Simulation summary

When 1T-S2Sn (shear strain of +4.5% between the [11-20] and [1-100] directions) is calculated with PBE0, the calculated direct band gap is 3.155 eV. As measured, unstrained S2Sn (P-3m1) has a smallest direct gap of 2.88 eV (optical measurement).
When MgZn3O4 (P-43m) (+1.5% uniaxial strain along [001]) is calculated with HSE, the calculated band gap Eg is 2.90 eV. When Mg0.25Zn0.75O (alloy, wurtzite, P63mc) is measured, the band gap is 3.8 eV (film, 300 K, optical absorption).
When orthorhombic GeK2Li2Se4 (Fddd, No. 70) is calculated with SevenNet-l3i5+D3(BJ) (machine-learned potential), the formation energy per atom is -1.00 eV per atom.
When hexagonal InMo3Te3 (P63/m, No. 176) ((11-20) in-plane biaxial strain of +0.5%) is calculated with GGA-PBEsol, the a is 9.345 Å, the cell parameter along the c axis is 4.586 Å, the ρ is 7.559 g cm⁻³, the nearest-neighbor distance averaged over all atoms is 2.824 Å, the minimum first-shell coordination distance d_min of Te is 2.794 Å and the longest center-to-vertex distance in the Te coordination polyhedron is 2.862 Å. Experimentally, unstrained InMo3Te3 (Tl2Mo6Se6 type, P63/m) has a = 9.326, c = 4.59 Å (powder, X-ray diffraction).
We ran GGA-PBE on monoclinic AlAs2Ga3N2 (Cm, No. 8) (remark: doubtful: it includes the strain energy of another functional's geometry) and found that its formation energy per atom is -0.27 eV per atom.
When monoclinic AlCu2GaO4 (C2/m, No. 12) is calculated with MACE-MPA-0 (machine-learned potential), the formation energy per atom is -1.82 eV per atom.
We ran MACE-MPA-0+D3(BJ) (machine-learned potential) on rhombohedral PbSeTeZn (R3m, No. 160) (remark: without LO-TO splitting) and found that its maximum zone-center phonon frequency (no LO-TO splitting) is 194 cm⁻¹.
We ran PBE+U on layered Li2MnO3 (C2/m, No. 12) and found that its largest single-site spin moment (m_max) is 2.924 μB. Measurements on it find an ordered moment of 2.29 μB (for Mn, roughly, at 10 K, by neutron diffraction, on a single crystal).